{"compound": "monoclinic ordered Sc₀.₂₅In₀.₅Ga₀.₂₅N(010) slab", "space_group": "Cm, monoclinic", "system": "8.0 Å film", "method": "r2SCAN", "mean NN distance [angstrom]": 2.089, "film thickness t from the outermost nuclear positions [angstrom]": 6.569, "shortest interatomic contact [angstrom]": 1.929}
{"compound": "orthorhombic CsRb₂TaS₂Se₂", "space_group": "Fmm2, orthorhombic", "method": "LAK", "mean atomic volume [Å³ per atom]": 36.5}
{"compound": "alpha-cristobalite GeO2", "space_group": "P41212", "method": "PBEsol+SOC", "theoretical largest spacing between adjacent energy levels near the Fermi level [eV]": 3.494, "theoretical ε(lowest unoccupied) − ε(highest occupied) [eV]": 3.494, "experiment": "GeO2 (rutile, P42/mnm): band gap = 4.68 eV (10 K, optical absorption)"}
{"compound": "trigonal RbTlZn₂Sb₂", "space_group": "P3̄m1, trigonal", "method": "PBEsol", "mean atomic volume [Å³ per atom]": 30.2}